Simulation summary

DFT (r2SCAN) gives Ge7 Ir3 [Im-3m, no. 229] a volume of 16.5 Å³ per atom.
DFT (r2SCAN) gives B1 Be2 Li1 O4 [Pnma, no. 62] a bulk modulus of 199 GPa.
DFT (r2SCAN) predicts that FeB2 (iron diboride) [R-3m, no. 166] has a density of 5.47 g/cm³, an energy above competing phases of 78 meV/atom, a cohesive energy of 5.78 eV/atom and a states at Fermi level of 0.32 per eV per atom.
DFT (r2SCAN) gives In1 N1 Ni3 [P63/mmc, no. 194] a formation energy of 0.11 eV per atom.
DFT (r2SCAN) predicts that Li2 Nb1 Ni9 Sb2 Zn4 [I4/mmm, no. 139] has a bulk modulus of 93 GPa.
DFT (r2SCAN) predicts that ilmenite sodium metabismuthate has a volume of 14.3 Å³ per atom. Measurements on it find a volume of 14.31 Å³/atom (diffraction).
DFT (r2SCAN) gives Co3 Ge4 Ir8 [P4/mmm, no. 123] (remark: the magnetic order is undecided) a net magnetic moment of 0.50 μB per atom.
DFT (r2SCAN) gives Ba2TaSbO6 [R3] a formation energy of -2.74 eV per atom.
r²SCAN+rVV10 predicts that AuO2 [P42/mnm] has a shear modulus of 54 GPa and a Young's modulus of 149 GPa.
DFT (r2SCAN) gives Ni3 Pd1 Si4 [P21/m, no. 11] a theoretical band gap of 0.00 eV.
DFT (r2SCAN) gives Ir2 Sb1 Sn1 [P-6m2, no. 187] a volume of 19.4 Å³ per atom.
DFT (r2SCAN) predicts that In3 O7 V1 [R3m, no. 160] has a net magnetic moment of 0.00 μB per atom.
DFT (r2SCAN) gives Ac2 Mg1 N4 Si1 [P3121, no. 152] a shear modulus of 75 GPa and a Young's modulus of 188 GPa.
DFT (PBEsol) gives the (211) surface of RbBa7Sc4Nb4O24 [P-43m] a surface energy of 1.21 J/m².
r²SCAN+rVV10 predicts that As3 Ba1 K1 Mg3 [P4/nmm, no. 129] has a shear modulus of 21 GPa and a Young's modulus of 54 GPa.
hybrid DFT (HSE06) predicts that K3BiO3 [I-43m] has a formation energy of -1.35 eV per atom.
DFT (r2SCAN) predicts that Hf12C8Sb8Te [R-3m] has a net magnetic moment of 0.00 μB per atom.
the study of doping limits (r²SCAN+rVV10, against HSE06's band edges) predicts that Al2 Mg5 Se4 Te4 [I-4m2, no. 119] has a p-type doping limit above the valence-band top of 1.24 eV, a n-type doping limit below the conduction-band bottom of 0.45 eV and a lower doping limit of 0.45 eV.
DFT (r2SCAN) predicts that KBa4Ca(BO3)3Te [I4/mcm] has a bulk modulus of 54 GPa.
DFT (r2SCAN) gives Cu1 Ga1 Te4 Zn2 [I-42m, no. 121] a formation energy of -0.45 eV per atom.
DFT (r2SCAN) gives La4 Nd2 O9 [C2/m, no. 12] a formation energy of -3.66 eV per atom.
hybrid DFT (HSE06) gives Ni1 O4 Zn2 [C2/m, no. 12] a theoretical band gap of 1.53 eV.
DD-r²SCANH with spin-orbit coupling predicts that O3 Sb1 Sc1 [R-3, no. 148] has a theoretical band gap of 5.14 eV.
DFT (r2SCAN) predicts that Al4 C4 Si1 [P63mc, no. 186] has a shear modulus of 122 GPa and a Young's modulus of 292 GPa.
DFT (r2SCAN) predicts that Mn9Cu2Al5 [P4mm] has a volume of 13.4 Å³ per atom.
DFT (PBEsol) predicts that B1 Cr1 Ge15 Nb31 [Cm, no. 8] has a formation energy of -0.47 eV per atom.
r²SCANh predicts that As27 Ca1 Ga25 Sn1 [R3m, no. 160] has a theoretical band gap of 1.17 eV.
r²SCAN+rVV10 gives Ba5 C12 Na2 Pt4 Zn4 [P-3m1, no. 164] (no spin) a volume of 18.9 Å³ per atom.
hybrid DFT (HSE06) gives Si3O6S [P1] a theoretical least direct gap of 3.45 eV.
hybrid DFT (HSE06) gives CsLuTe2 [P63/mmc] a theoretical least direct gap of 2.68 eV and a theoretical band gap with spin-orbit coupling of 1.64 eV.
DFT (r2SCAN) gives Ir1 Si64 [R-3m, no. 166] a shear modulus of 60 GPa and a Young's modulus of 149 GPa.
DFT (r2SCAN) gives Rb3CuSi4 [Pmmn] a density of 2.91 g/cm³, an energy above competing phases of -20 meV/atom and a cohesive energy of 3.23 eV/atom.